Simulation summary

Zn2MgK2Se4 (space group C2/m, monoclinic) by DFT (LDA) -> volume 23.4 A^3/atom
In7N3As3Sb (space group Imm2, orthorhombic), -1.6% uniaxial deformation along [001] by PET-OMAD-S (machine-learned potential) -> lowest zone-centre optic mode frequency (negative when imaginary) 29.21 cm-1
Cu2AgIr (space group Pmm2, orthorhombic) by DFT-PBEsol -> N(E) within ~0.2 eV of EF 0.773 states/eV per atom, Fermi velocity averaged over the Fermi surface 3.416 10⁵ m/s, polycrystalline shear modulus in the Voigt-Reuss-Hill approximation 49.50 GPa, VRH-averaged elastic modulus E 136.8 GPa, intraband plasma frequency ωp (isotropic average) 5.278 eV, direction-averaged ρλ 8.632 10⁻¹⁶ Ω m²
ordered ZnS0.25Te0.75 (space group Amm2, orthorhombic) by DFT (LDA) -> volume 24.7 A^3/atom
ordered MgAl0.5In1.5O4 (space group R-3m, rhombohedral) by r²SCAN+D3(BJ) -> directionally averaged hole effective mass (harmonic mean) 1.349 m_e
In4AlAs5 (space group I-4) by DFT-PBEsol -> formation energy -0.24 eV/atom
Y2IrSi (space group Amm2), +1% uniaxial strain along [001] by PET-OMat-S (machine-learned potential) -> ΔE vs. the undeformed cell 0.463 meV atom⁻¹, uniaxial normal stress (compression negative) 0.674 GPa
AlGa3P3N (space group Pmm2, orthorhombic) by hybrid DFT (HSE06) -> formation energy -0.50 eV/atom
CoSi (space group Pnma), -2.4% biaxial strain in the (001) plane by hybrid DFT (HSE06) (remark: without LO-TO splitting) -> maximum zone-center phonon frequency (no LO-TO splitting) 493 cm-1 [experiment: unstrained CoSi (B20 cubic, P213): highest zone-centre phonon 423.4 cm⁻¹ (single crystal, 40 K, inelastic neutron scattering)]
Ag4In3GaO8 (space group P-3m1) by PET-MAD-S 1.6 (machine-learned potential) -> compression modulus 125 GPa
LaHfN2I (space group P21/m), at 2 GPa by hybrid DFT (HSE06) -> calculated min. direct gap 2.978 eV
ordered In0.5Ga0.5As0.25Sb0.25P0.5 (space group Pm, monoclinic), pressure: 1 GPa by HISS -> calculated min. direct gap 1.110 eV